Computed values

According to PET-OMat-S (machine-learned potential), SiO2 (space group P6322) (-1.6% uniaxial strain along [0001]) has a V/N of 16.1 A^3/atom. Measurements on unstrained SiO2 (P3221) find a volume of 12.57 Å³/atom (diffraction).

At the HSE06 level, cubic ZrPdAuPb (space group F-43m, no. 216) shows a V/N of 19.6 A^3/atom.

According to MACE-MPA-0 (machine-learned potential), orthorhombic Cu2CdGeS2Te2 (space group Ama2, no. 40) ((100) biaxial strain, ε = +0.8%) has a V/N of 24.9 A^3/atom.

At the PET-OMat-S+D3(BJ) (machine-learned potential) level, tetragonal Pr2Zr2O5S2 (space group I4/mmm, no. 139) (at a pressure of 10 GPa) shows a V/N of 16.4 A^3/atom.

At the r2SCAN+rVV10 level, trigonal Pd2AuTe6 (space group P-31m, no. 162) ((0001) biaxial strain, ε = -1.2%) shows a V/N of 24.6 A^3/atom.

At the r2SCAN level, monoclinic K2RuO2F4 (space group C2/m, no. 12) (remark: doubtful: two programs disagree under PBEsol) shows a V/N of 14.5 A^3/atom.

According to r2SCAN, orthorhombic barium metaniobate (BaNb2O6) (space group Pmma, no. 51) has a V/N of 14.1 A^3/atom. In the lab, BaNb2O6 (P21/c) shows a volume of 13.86 Å³/atom (diffraction).

At the r2SCAN level, orthorhombic TiCoSi (space group Pnma, no. 62) shows a V/N of 12.8 A^3/atom.

According to CHGNet 0.3.0 (machine-learned potential), A15 V3Au has a V/N of 14.5 A^3/atom. Experiment gives V3Au (Pm-3m) a volume of 15.57 Å³/atom (diffraction).

At the r2SCAN level, tetragonal Fe8Ag (space group I4/mmm, no. 139) (ferromagnetic configuration) shows a V/N of 12.5 A^3/atom.

According to rev-vdW-DF2, trigonal NbMo3Se6Te2 (space group P3m1, no. 156) (at a pressure of 6 GPa) has a V/N of 19.9 A^3/atom.

At the PBEsol level, tetragonal Mg2RuCu (space group P4/mmm, no. 123) shows a V/N of 14.7 A^3/atom.

At the r2SCAN level, orthorhombic Nb8Mo6FeNi (space group Fmmm, no. 69) shows a V/N of 16.1 A^3/atom.

At the PBEsol level, tetragonal Pb2SeTe (space group P4/mmm, no. 123) shows a V/N of 30.9 A^3/atom.

At the PET-OMAD-S (machine-learned potential) level, rhombohedral Zn4Hg3Se3Te4 (space group R3m, no. 160) shows a V/N of 28.2 A^3/atom.

According to TPSS, tetragonal Bi2AsSeCl (space group I-4m2, no. 119) (at a pressure of 2 GPa) has a V/N of 26.8 A^3/atom.

According to PBEsol, tetragonal WGeO4 (space group P4/mmm, no. 123) (at a pressure of 3 GPa) has a V/N of 9.4 A^3/atom.

According to HSE06+D3, C14H24Si2 (space group C2/m) has a V/N of 9.8 A^3/atom. In experiments on it, the volume is 10.27 Å³/atom (173 K, diffraction).

At the LDA level, cubic VIn4 (space group Im-3m, no. 229) shows a V/N of 23.6 A^3/atom.

At the SCAN level, trigonal Ca2BiI (space group P3m1, no. 156) shows a V/N of 39.9 A^3/atom.

According to r2SCAN+SOC, hexagonal Nb6CuAsP (space group P-6, no. 174) ((0001) biaxial strain, ε = -1.2%) has a V/N of 16.3 A^3/atom.

At the HISS level, monoclinic TiV6Mn2 (space group C2/m, no. 12) shows a V/N of 12.6 A^3/atom.

According to PET-MAD-S 1.6 (machine-learned potential), cubic KBaP (space group F-43m, no. 216) has a V/N of 36.8 A^3/atom.

At the PBEsol level, orthorhombic MnFe2CoNi2 (space group Pmmm, no. 47) shows a V/N of 11.2 A^3/atom.

According to optB86b-vdW, cubic germanium telluride has a V/N of 26.9 A^3/atom. Experiment gives GeTe (Fm-3m) a volume of 27.27 Å³/atom (diffraction).

At the PET-OMat-S+D3(BJ) (machine-learned potential) level, tetragonal C2ZnN2 (space group I-42d, no. 122) (at a pressure of 12 GPa) shows a V/N of 12.5 A^3/atom.

According to r2SCAN, monoclinic Ag2CdSiS2Se2 (space group C2, no. 5) ((001) biaxial strain, ε = -1.6%) has a V/N of 23.5 A^3/atom.

At the r2SCAN level, Mn5CoNi (space group R3m) shows a V/N of 10.4 A^3/atom.

According to HSE06+D3, monoclinic ZrTiS4 (space group P2/m, no. 10) has a V/N of 21.2 A^3/atom.

At the HSE06 level, monoclinic Rb2Au2SeS5 (space group C2, no. 5) shows a V/N of 31.4 A^3/atom.

According to r2SCAN, tetragonal FeIr4In3 (space group P4/mmm, no. 123) ((001) biaxial strain, ε = +1.2%) has a V/N of 16.0 A^3/atom.

According to HSE12s, CaZn (space group Pm-3m) has a V/N of 25.9 A^3/atom.